Computed values

Q: What does HSE give for Pt2V2S6TeSe (No. 8)?
A: The calculated band gap is 0.00 eV.

Q: What does MACE-MPA-0 (machine-learned potential) give for MgHf2Pt4Zn (R-3m) (-1.2% uniaxial strain along [0001])?
A: The strain energy is 1.312 meV/atom and the σ_uniaxial (tensile > 0) is -2.142 GPa.

Task: estimate the r²SCAN result for Al3Co2 (No. 164) (biaxial ε_∥ = -2%, (11-20) plane).
Answer: volume 13.0 Å³ per atom

Q: What does PET-OMat-S (machine-learned potential) give for AlSb (No. 63)?
A: The bulk elastic modulus is 37 GPa.
In the lab, AlSb (F-43m) shows a bulk modulus of 58.2 GPa.

Task: estimate the GGA-PBEsol result for 87R-SiC (biaxial ε_∥ = +1.6%, (0001) plane) (remark: doubtful: the result may have an error that comes from the set-up or the analysis).
Answer: harmonic mean of the directional hole effective masses 0.591 m_e
In the lab, unstrained SiC (alpha, wurtzite, P63mc) shows a hole mass of 1 m_e (300 K).

Q: What does HSE give for InMnNb6 (No. 200)?
A: The volume is 17.2 Å³ per atom.

Q: What does r²SCAN+D3(BJ) give for OsNaOBr4 (No. 12)?
A: The formation energy from the elements is -1.00 eV per atom.

Q: What does r²SCAN give for Nb5CN4 (R-3m) (at 3 GPa)?
A: The (V − V_0)/V_0 is -0.937 %.

Q: What does MACE-MPA-0 (machine-learned potential) give for Al8Y3Ca (No. 160) ((0001)-plane biaxial strain: -3%, cell clamped out of plane)?
A: The strain energy is 22.10 meV/atom and the mean in-plane normal stress in the tension-positive convention is -6.336 GPa.

Q: What does r²SCAN+D3(BJ) give for CuSnBi (R-3m)?
A: The crystal density is 9.068 g/cm^3, the average nearest-neighbor distance is 2.731 angstrom, the a is 4.408 angstrom, the c lattice constant is 25.54 angstrom and the mean distance between the copper site and the 7 closest atoms is 2.764 angstrom.

Task: estimate the HSE12s result for Zn3TiZr2 (No. 123).
Answer: volume 17.5 Å³ per atom

Task: estimate the rev-vdW-DF2 result for MgSr2I6 (No. 12).
Answer: electron effective mass 0.36 m_e

Task: estimate the r²SCAN result for a sheet of GeSb2Te4 (+2% uniaxial strain along a shortest lattice vector).
Answer: electron effective mass 0.12 m_e

Q: What does MS-B86bl give for La2Ni3MnGe4 (P-4m2)?
A: The density of states N(E) averaged over approximately E_F ± 0.2 eV is 0.586 states/eV per atom and the maximum local spin moment is 3.656 Bohr magnetons.

Task: estimate the MACE-MPA-0 (machine-learned potential) result for CdAu5Pd6 (No. 10).
Answer: formation energy from the elements -0.16 eV per atom

Q: What does r²SCAN give for RhOsLa2Si4 (No. 38)?
A: The formation energy from the elements is -0.91 eV per atom.

Q: What does PET-MAD-S 1.6 (machine-learned potential) give for IrNTe (No. 14)?
A: The bulk elastic modulus is 178 GPa.

Task: estimate the BLYP result for Ta3WAs4 (P-1).
Answer: density of states N(E) averaged over approximately E_F ± 0.4 eV 0.413 states/eV per atom

Q: What does GGA-PBEsol give for In3TiC3 (No. 194) (with the lattice vectors of ScIn3C3)?
A: The net spin moment is 0.13 μB per atom.

Q: What does HSE06+D3 give for C10H12As2O4 (No. 2)?
A: The calculated smallest direct gap is 5.008 eV.

Task: estimate the DFT-LDA result for InScGe2O7 (C2/m) (C2 order with 67% unlike pairs) (remark: doubtful: it includes the strain energy of another functional's geometry).
Answer: ΔE relative to the C2 ordered structure (100% unlike pairs) -3.103 meV/atom

Q: What does LDA+U give for C4H16Cl4FeN2 (No. 14) (at a pressure of 1.5 GPa)?
A: The net spin moment is 0.15 μB per atom.

Task: estimate the OFR2 result for Co2FeSi (No. 123) (with the lattice vectors of FeCo2Ga).
Answer: density of states N(E) averaged over approximately E_F ± 0.2 eV 0.461 states/eV per atom, average electron speed at the Fermi level 3.783 10⁵ m/s, near-E_F spin polarization -15.36 % and maximum local spin moment 2.828 Bohr magnetons
When unstrained Co2FeSi (L2_1 full Heusler, Fm-3m) is measured, the ordered moment is 2.6 μB (for Fe, 300 K, XMCD at L2).

Task: estimate the DD-r²SCANH result for C16H6S6 (No. 15) (at a pressure of 3 GPa).
Answer: calculated band gap 2.13 eV

Q: What does GGA-PBEsol give for InAl4P4Sb (Imm2) (remark: without LO-TO splitting)?
A: The ω_max(Γ) is 435 cm^-1.

Task: estimate the GGA-PBEsol result for SnNbPb2O6 (No. 123) (remark: doubtful).
Answer: density of states N(E) averaged over approximately E_F ± 0.2 eV 0.363 states/eV per atom

Q: What does r²SCAN give for Li4Rb3KTe4 (No. 107) (remark: doubtful)?
A: The harmonic mean of the directional hole effective masses is 0.855 m_e.

Q: What does GGA-PBEsol give for MoFe2 (No. 194) (remark: doubtful)?
A: The formation energy from the elements is -0.07 eV per atom.

Q: What does r²SCAN give for GaIn5As3Sb3 (No. 25) (biaxial ε_∥ = +0.75%, (100) plane)?
A: The longest As–neighbour distance in the first coordination sphere is 2.688 angstrom and the (100) out-of-plane strain is -0.488 %.

Task: estimate the WC result for Hg2Pb2SeTe3 (No. 115).
Answer: harmonic mean of the directional hole effective masses 0.399 m_e

Task: estimate the HISS result for Ca4SbBr5 (No. 12) (under uniaxial strain of +1.5% in the [010] direction) (remark: doubtful).
Answer: harmonic mean of the directional hole effective masses 0.602 m_e

Q: What does PBEsol+DMFT give for Na2ScRuO6 (P4/mmm) (P4/mmm order with 67% unlike pairs)?
A: The calculated band gap is 0.00 eV.